Compound, Space group, Case, Method, Remark, Result, measured
VSe2, -, "Br dopant on a Se site (Br_Se) in a sheet, doped with 4.17% bromine", GGA-PBE, doubtful, largest local magnetic moment (spin contribution) 0.814 μB, -
PbHfS3, Pnma, "(010) surface, 7.6 Å film", HSE, -, calculated bandgap 2.7 eV, -
Li3PSe2S2, "Fmm2, no. 42", -, PBE+D4, -, formation energy from the elements -0.9 eV atom⁻¹, -
CrO3, "Ama2, no. 40", -, optB86b-vdW+U, -, calculated largest gap near EF 2.096 eV; calculated energy gap between occupied and unoccupied states 2.096 eV, optical gap 2.0 eV (crystalline)
tetragonal PtS, -, -, HSE06@PBE, -, calculated bandgap 1.6 eV, "band gap 1.4 eV (powder, diffuse reflectance)"
marcasite-type RuTe2, -, "(100) face, film thickness 8.0 Å", GGA-PBEsol, -, work function 4.7 eV, -
YAlSi, Cmcm, "(110) surface, 3.7 Å film", PET-OMat-S (machine-learned potential), -, surface energy per unit area 1.3 J/m^2, -
Mo3Co3Sn2Si2, "Pm, no. 6", -, r2SCAN+rVV10, -, N(E) within ~0.4 eV of EF 0.850 states/eV per atom, -
Pb5SSe2Te2, "R3m, no. 160", -, MACE-MPA-0 (machine-learned potential), -, volume per atom 32 Å^3/atom, -
LiCuBr2, "P-4m2, no. 115", "2D form, thickness of 2 layers", PBE+D3(BJ), -, electron affinity 3.3 eV, -
CdSnF6, "R-3, no. 148", "neutral Cd vacancy (V_Cd), 32-atom supercell", vdW-DF-C09, -, total spin magnetic moment of the cell 2 μB; largest local magnetic moment (spin contribution) 0.226 μB, -
W3S4Se2, "Cm, no. 8", -, r2SCAN+D3(BJ)-ATM, -, formation energy from the elements -0.9 eV atom⁻¹, -
WMo2S3Se3, "Cm, no. 8", -, PBE+D3(BJ), -, average layer spacing d_avg 6.207 Å, -
MoSTe, P-3m1, "Br substituting for S, 1 in 8", DFT-LDA, doubtful, total spin magnetic moment of the cell 0.023 μB; largest local magnetic moment (spin contribution) 0.006 μB, -
YPtGa3, "I-4m2, no. 119", "neutral antisite Y on the Pt sublattice (Y_Pt), 25-atom supercell", r²SCAN, -, N(E) within ~0.4 eV of EF 0.338 states/eV per atom, -
HfZrSe2Te2, "P2/m, no. 10", -, PBE+D3(BJ), -, "a-axis length 6.421 Å; b 3.755 Å; c-axis length 6.592 Å; calculated density 7.138 g cm⁻³; average distance from each atom to its closest neighbor 2.741 Å; ∠(a, c) of the conventional cell 91.72 deg", -
cubic Si3N4, -, "neutral N vacancy (V_N), 28-atom supercell", PBE0, -, calculated energy gap between occupied and unoccupied states 0.000 eV, -
Ru2Ir, "P-3m1, no. 164", -, PET-OMat-S (machine-learned potential), -, volume per atom 14 Å^3/atom, -
anatase HfO2, I41/amd, "(110) surface, 5.7 Å film", AM05, -, surface energy per unit area 1.5 J/m^2, -
Sn2CSi9, P3, -, r²SCAN, doubtful: it includes the strain energy of another functional's geometry, mixing enthalpy with respect to P3 SnSi3 and P3 CSi3 27.91 meV per atom, -
In4Ga3AlN8, P3m1, "Pb substituting for In (site 2 of 4), 1 in 12", MACE-MPA-0 (machine-learned potential), -, substitution energy 1.9 eV, -
zircon-type HfSiO4, -, "Sb dopant on a Hf site (Sb_Hf), sublattice concentration 1/6", PET-OMat-S (machine-learned potential), -, substitution energy 8.3 eV, -
MnP-type NiGe, -, "(100) face, film thickness 10.5 Å", r²SCAN, -, N(E) within ~0.2 eV of EF 0.398 states/eV per atom, -
PtSSe, "P3m1, no. 156", "neutral interstitial F atom (F_i), 24-atom supercell", DFT-LDA, -, calculated energy gap between occupied and unoccupied states 0.000 eV, -
HfZrBr3Cl5, "P1, no. 1", -, r²SCAN, doubtful: it includes the strain energy of another functional's geometry, mixing enthalpy with respect to P2 HfZrCl8 and P2 HfZrBr8 1.548 meV per atom, -
GeBi2Te4, "R3m, no. 160", "2D form, 1-layer slab", rev-vdW-DF2, doubtful, ionization potential (IP) 4.8 eV, -
Sb2Se3, "Pnma, no. 62", "2D form, 1-layer slab", HSE06@PBE, -, calculated lowest direct band-gap energy E_dir 1.386 eV, "bulk Sb2Se3 (orthorhombic, Pnma): smallest direct gap 1.17 eV (298 K)"
AlB2-type VB2, -, "P dopant on a B site (P_B), sublattice concentration 1/16", GGA-PBEsol, -, substitution energy 3.4 eV, -
K2As2SnS6, "P-3, no. 147", -, DFT-LDA, -, static dielectric constant 12, -
rutile TiO2, "P42/mnm, no. 136", "neutral Ti vacancy (V_Ti), 24-atom supercell", r2SCAN+rVV10, -, total spin magnetic moment of the cell 4 μB; largest local magnetic moment (spin contribution) 0.921 μB, -
Sc3AlN4, R-3m, "neutral Al vacancy, 32-atom cell, from the pure elements", GGA-PBEsol, -, E_form 8.2 eV, -
Mg3La3Tl2Ga, "P-6, no. 174", -, GGA-PBE, -, formation energy from the elements -0.4 eV atom⁻¹, -